Calculated properties

formula; symmetry; system; method; remark; volume [A^3/atom]; expt.
hexagonal GeNi6Si2; P-62m; -; PBE; -; 11; -
InGa4N5; I-4m2; -; PBEsol; -; 12; -
willemite-II N4Si3; -; -; PBE; -; 10; N4Si3 (P63/m): volume = 10.42 Å³/atom (diffraction)
hexagonal ordered Si0.5Ge0.5; P6_3/mmc; -; PET-OMat-S (machine-learned potential); doubtful: it relaxed to a cell whose proportions differ from the given one's by over 8%; 18; -
orthorhombic molybdenum platinum silicide (MoPt2Si3); Pmc2_1; under uniaxial strain of -1.5% in the [001] direction; PBEsol; -; 14; unstrained MoPt2Si3 (Pmc21): volume = 14.57 Å³/atom (293 K, diffraction)
NiAs-type MoN; P63/mmc; -1.5% uniaxial strain along [0001]; PBEsol; -; 10; unstrained MoN (P63mc): volume = 10.01 Å³/atom (diffraction)
rock-salt HfC; Fm-3m; -; r²SCAN; -; 12; -
tetragonal O2Sb; P4_2/mnm; -; MACE-MPA-0 (machine-learned potential); -; 14; O2Sb (Pna21): volume = 12.81 Å³/atom (diffraction)
K2SeBr6; Fm-3m; at 2 GPa; PBE+D3; -; 30; K2SeBr6 (Fm-3m) at ambient pressure: volume = 30.91 Å³/atom (diffraction)
Ga2AlAs2Sb; I-4m2; -; PET-MAD-S 1.6 (machine-learned potential); -; 25; -
monoclinic ordered NiGe0.25Si0.75; Pm; -; MACE-MPA-0 (machine-learned potential); -; 12; -
Cd3HgS3Se; Pm; -; SevenNet-l3i5 (machine-learned potential); -; 27; -
orthorhombic cobalt niobium oxide (CoNbO4); Cmmm; pressure: 15 GPa; CHGNet 0.3.0 (machine-learned potential); -; 10; CoNbO4 (C2/m) at ambient pressure: volume = 11.76 Å³/atom (diffraction)
DyMn4Al8; I4/mmm; -; PBE; -; 15; -
antiperovskite CNi3Zn; -; -; MACE-MPA-0 (machine-learned potential); -; 11; -
tetragonal zirconium silver copper silicide (Zr2AgCuSi4); P-4m2; under uniaxial strain of +1% in the [110] direction; LDA; -; 16; -
rhombohedral ruthenium nickel silicide (RuNiSi4); R-3m; pressure: 2.5 GPa; PBE; -; 14; -
rhombohedral Ag3AsSe3; R3c; +1% (0001) biaxial strain; PBEsol; -; 22; unstrained Ag3AsSe3 (R3c): volume = 23.06 Å³/atom (diffraction)
rock-salt HfN; -; -; AM05; -; 11; volume = 11.53 Å³/atom (diffraction)
ZrMnAu; C2/m; -1% biaxial strain in the (010) plane; PBEsol; -; 17; -
TiGeSi2O8; Immm; -1% biaxial strain in the (100) plane; r²SCAN; -; 9; -
orthorhombic barium lead hafnium oxide (BaPbHf2O6); Pmm2; under uniaxial strain of +1.6% in the [001] direction; MACE-MPA-0+D3(BJ) (machine-learned potential); -; 15; -
cubic Br3CsPb; -; under uniaxial strain of -0.8% in the [111] direction; MACE-MPA-0 (machine-learned potential); -; 43; unstrained Br3CsPb (Pm-3m): volume = 40.45 Å³/atom (diffraction)
AuCuSn8; C222; -0.5% biaxial strain in the (001) plane; optB88-vdW; -; 25; -
hexagonal ordered MoSe1.5Te0.5; P-6m2; P3m1 atomic arrangement with 15% mixed pairs; r2SCAN+D3(BJ); -; 22; -
trigonal ordered TiSe0.5Te1.5; P3m1; -; PBE+D3(BJ); -; 25; -
tetragonal ordered In1.5Ga0.5NAs; P-4m2; -1% (100) biaxial strain; PBEsol; -; 20; -
Ge2Si; Pmn21; -; GFN1-xTB (tight binding); -; 24; -
TaPbSe2; P-6m2; -; PW91; -; 25; volume = 23.96 Å³/atom (diffraction)
rhombohedral As2BGa; R3m; -; r2SCAN+D4; -; 18; -
hexagonal intermetallic ThAu2; P6/mmm; -; PBEsol; -; 22; volume = 22.25 Å³/atom (diffraction)
orthorhombic intermetallic Mg14MoGa; Amm2; -; PBEsol; -; 21; -